DFT results

Experiment gives Mg2SiO4 (Pnma) a volume of 10.34 Å³/atom (296 K, diffraction). Calculations on Mg2SiO4 (space group I-42d) with r²SCAN yield a volume of 11.1 Å³ per atom.
With r²SCAN, we obtain for Y3Cu2BeAl3 (space group P-62m) a volume of 18.8 Å³ per atom.
Calculations on TiNi2Cd (space group Fm-3m) with r²SCAN yield a volume of 13.7 Å³ per atom.
With r²SCAN, we obtain for SrGa2 (space group P6/mmm) a volume of 25.7 Å³ per atom.
Calculations on EuNi4Cu (space group P6/mmm) with r²SCAN yield a volume of 13.9 Å³ per atom.
Calculations on MnBeAs (space group P4/nmm) with r2SCAN+rVV10 yield a volume of 13.9 Å³ per atom.
As measured, Li2PdO2 (Immm) has a volume of 10.41 Å³/atom (diffraction). With r2SCANh, we obtain for Li2PdO2 (space group Immm) a volume of 10.2 Å³ per atom.
Calculations on La3Y5Mg5Zn2 (space group I4mm) with r²SCAN yield a volume of 27.9 Å³ per atom.
Calculations on Fe2TaTe4 (space group P-42m) with r²SCAN yield a volume of 31.7 Å³ per atom.
Calculations on Li2Fe5S8 (space group P2) with r²SCAN yield a volume of 20.1 Å³ per atom.
Calculations on RbAlTe2 (space group I-4m2) with r²SCAN yield a volume of 34.8 Å³ per atom.
Calculations on CuFeON(CN)5 (space group I4mm) with r²SCAN yield a volume of 19.6 Å³ per atom.
Calculations on NiMn2GeO6 (space group R3) with r2SCAN+U yield a volume of 9.8 Å³ per atom.
Calculations on CaEu2H5Br (space group R3m) with r²SCAN yield a volume of 15.6 Å³ per atom.
With r²SCAN, we obtain for Eu2C6S (space group P-3m1) a volume of 14.0 Å³ per atom.
With r²SCAN, we obtain for Er2TiIr2Si3 (space group Cmcm) a volume of 16.7 Å³ per atom.